DFT results

| compound | symmetry | case | method | result | lab value |
|---|---|---|---|---|---|
| tetragonal MnTa<sub>3</sub> | P4/mmm | - | DFT (r2SCAN) | θ<sub>D</sub> from elastic constants 243.6 K | - |
| orthorhombic diboron trisulfide | Cmc2<sub>1</sub> | +1% uniaxial strain along [100], other dimensions held | DFT (PBEsol) | lowest zone-center optical phonon frequency (negative if imaginary) 153.2 cm^-1; direction-averaged optical dielectric constant 7.486; polarization-averaged long-wavelength refractive index 2.736 | - |
| hexagonal tungsten mononitride | P6<sub>3</sub>mc | - | optB86b-vdW | density of states N(E) averaged over approximately E<sub>F</sub> ± 0.4 eV 0.401 states/eV per atom | - |
| Cu3Au-type SnPt<sub>3</sub> | - | - | PET-OMat-S (machine-learned potential) | atomic volume 17 A^3/atom | volume 16.00 Å³/atom (diffraction) |